DFT results

GaS, isolated sheet, +4.8% biaxial strain in its plane
functional: WC
calculated lowest direct bandgap: 1.379 eV

In2GaYN4 (Pm)
functional: PBEsol
mean atomic volume: 14.9 Å³/atom

MoSSe, sheet
functional: PBE
remark: doubtful
conduction band minimum below the vacuum level: 4.40 eV

1T-TiSe$_2$, +3% biaxial strain in the (0001) plane
functional: r²SCAN
near-Fermi-level density of states (DOS, window half-width ≈ 0.2 eV): 0.198 states/eV per atom
average v$_F$: 3.224 10⁵ m/s

Ga$_2$AlB$_3$As$_6$ (P3m1, no. 156)
functional: PBE+D3(BJ)
theoretical density: 5.520 g/cm3
average distance from each atom to its closest neighbor: 2.236 Å
lattice parameter a: 3.418 Å
unit-cell parameter c: 19.27 Å
d$_{avg}$ (As site to first-shell neighbours): 2.421 Å

TiSiO$_4$ (P2, no. 3), +3.6% biaxial strain in the (001) plane
functional: PBE
remark: doubtful
direction-averaged hole mass m$_h$ (harmonic mean): 2.005 m₀

willemite-II Si3N4 (I-43d), -1.5% biaxial strain in the (111) plane
functional: GFN1-xTB (tight binding)
mean atomic volume: 10.2 Å³/atom
experimental value: unstrained Si3N4 (P63/m): volume = 10.39 Å³/atom (200 K, diffraction)

ordered Sc$_{0.8}$In$_{0.2}$N (R-3m, no. 166), +1.12% shear strain between [0001] and [1-100]
functional: PBE
calculated band-gap energy: 0.44 eV